Simulation summary

Mg3Ag4In in R-3m was studied in r2SCAN, where its cell volume per atom equals 18.4 Å3/atom.
Within PBEsol, SnGa<sub>8</sub>Pd<sub>16</sub>Zr<sub>7</sub> in Fm-3m, cubic is found to have a cell volume per atom of 16.1 Å3/atom.
Zr<sub>6</sub>Sb<sub>2</sub>N in Amm2, orthorhombic was studied in r2SCAN, where its cell volume per atom equals 20.6 Å3/atom.
Bi<sub>2</sub>AlIn in I-42d, tetragonal was studied in r²SCAN+rVV10, where its cell volume per atom equals 34.7 Å3/atom.
Sc4HfN5 in C2/m was studied in r2SCAN, where its cell volume per atom equals 11.4 Å3/atom.
Within r²SCAN+rVV10, sodium stannate trihydrate (Na<sub>2</sub>Sn(OH)<sub>6</sub>) in P-3, trigonal is found to have a cell volume per atom of 9.1 Å3/atom.
Cu3GaSe4 in I-42m was studied in r2SCAN, where its cell volume per atom equals 21.0 Å3/atom.
AlCo<sub>6</sub>Sc<sub>12</sub> in Im-3, cubic was studied in r2SCAN, where its cell volume per atom equals 18.9 Å3/atom.
When AgReO4 (I41/a) is measured, the volume is 14.18 Å³/atom (297 K, diffraction). Within r2SCAN, AgReO4 in I41/a is found to have a cell volume per atom of 13.9 Å3/atom.
Experiment gives La3NbO7 (Cmcm) a volume of 15.01 Å³/atom (diffraction). Within r2SCAN, La3NbO7 in Cmcm is found to have a cell volume per atom of 15.0 Å3/atom.
Within r2SCAN, Co<sub>4</sub>FeThSi<sub>3</sub> in P4/mmm, tetragonal is found to have a cell volume per atom of 13.5 Å3/atom.
Within r²SCANh, AlBi23Ge2O40 in P1, No. 1 is found to have a cell volume per atom of 16.0 Å3/atom.